First-principles data

compound  space group  case  experiment  functional  remark  result
Zr2Sb  I4/mmm  (100) surface, 8.2 Å film  -  r2SCAN+SOC  -  work function φ 3.7 eV
Pt5Cu3  P1  Zn substituting for Pt (site 4 of 5), 1 in 15  -  GGA-PBEsol  -  substitution energy -0.8 eV
PdCoO2 delafossite  -  Nb_Co center, 14.3% Nb  -  r²SCAN  doubtful: the average over energy may be far from the value at the Fermi level itself, and can even change the other way  average DOS within approximately ±0.4 eV of the Fermi level 0.379 states/eV per atom
orthorhombic N6 O1 P4  Pnnm  Ge_P center (next to 4 N), 1 in 16  -  HSE  -  substitution energy 3.9 eV
monoclinic Al3 Cu7  C2/m  (110) slab, 3.6 Å film  -  r²SCAN  -  average DOS within approximately ±0.2 eV of the Fermi level 0.446 states/eV per atom
Ba2O  P4/nmm  (100) surface, 10.1 Å film  -  r2SCAN+SOC  -  surface energy γ 0.3 J/m2
CoAg7  Fmmm  -  -  HSE  -  calculated band gap 0.0 eV
InAl4Sb5  I-4  (100) surface, 9.8 Å film  -  HSE  -  calculated band gap 0.9 eV
trigonal Au1 In1 Y1  P31m  neutral In_Y center, 27-atom cell, from the pure elements  -  GGA-PBEsol  -  E_form 1.9 eV
chalcopyrite AgInS2  I-42d  -  band gap 1.9 eV (chalcopyrite, 298 K, low-temperature form)  r2SCAN50  -  calculated largest gap near E_F 4.226 eV; calculated energy separation between the highest filled and lowest empty states 4.226 eV
hcp Y  P63/mmc  -  volume 33.18 Å³/atom (diffraction)  HSE03  -  volume 34 Å³ per atom
monoclinic Ag1 In1 Mg1 S1 Se2  Cm  -  -  r²SCAN  -  average distance from Se to its 4 nearest neighbors 2.595 Å; average distance from S to its 4 nearest neighbors 2.532 Å
Sc4BiTeS2  Pmmm  -  -  HSE  -  calculated band gap 0.0 eV
cubic F6 Mg1 Ti1  Fm-3m  Cu_Mg center, 1 in 8  -  r²SCAN  -  calculated largest gap near E_F 2.252 eV; calculated energy separation between the highest filled and lowest empty states 0.000 eV
Co3Sn2  C2/m  -  -  r²SCAN  -  unit cell dimension a 9.189 Å; b-axis lattice constant 5.301 Å; c 7.162 Å
Hf2IrSi2  P4/mbm  (100) surface, 9.3 Å film  -  HSE  -  work function φ 4.0 eV
monoclinic Cu2 F2 H3 K1 O8 P2  C2/m  neutral V_O center (site 2 of 3), 36-atom cell  -  GGA-PBEsol  -  total spin magnetic moment of the cell 4 μB; maximum site-projected spin moment 0.655 μB
tetragonal Co3 Sc1 Ti2  P4/mmm  (101) slab, 11.3 Å film  -  GGA-PBEsol  -  magnetic moment 0.1 μ_B/atom
C54 TiSi2  Fddd  (110) surface, 6.2 Å film  bulk TiSi2 (face-centred orthorhombic, Fddd): band gap 0 eV (a metal, no gap)  r2SCAN+D3(BJ)  -  calculated band gap 0.0 eV
monoclinic Li8 O16 Se1 Te3  P2  -  -  GGA-PBEsol  -  polycrystalline shear modulus in the Voigt-Reuss-Hill approximation 42.45 GPa; polycrystalline Young's modulus (Hill) 106.8 GPa; maximum zone-centre phonon frequency ω_max of the modelled cell 773.9 cm^-1; E_mix (ref. Li2TeO4 and Li2SeO4, both P4122) 4.830 meV per atom; Poisson's ratio (Voigt–Reuss–Hill average) 0.258; v_L (polycrystal) 5.488 km s⁻¹
monoclinic Ca2 Se4 Sr1 Y1  P2/m  neutral V_Sr center, 32-atom cell  -  MS-B86bl  -  average DOS within approximately ±0.4 eV of the Fermi level 0.206 states/eV per atom
monoclinic Mn2 O8 Sn1 Sr2  C2/m  (110) slab, 15.5 Å film  -  HISS  -  calculated band gap 3.6 eV
rhombohedral Al4 In1 P4 Sb1  R3m  -  -  DD-r2SCANH  -  calculated largest gap near E_F 1.128 eV; calculated energy separation between the highest filled and lowest empty states 1.128 eV
tetragonal Pt1 Sn4  P4/nbm  (101) slab, 8.5 Å film  -  BEEF-vdW  doubtful: it includes the strain energy of another functional's geometry  surface energy γ 0.5 J/m2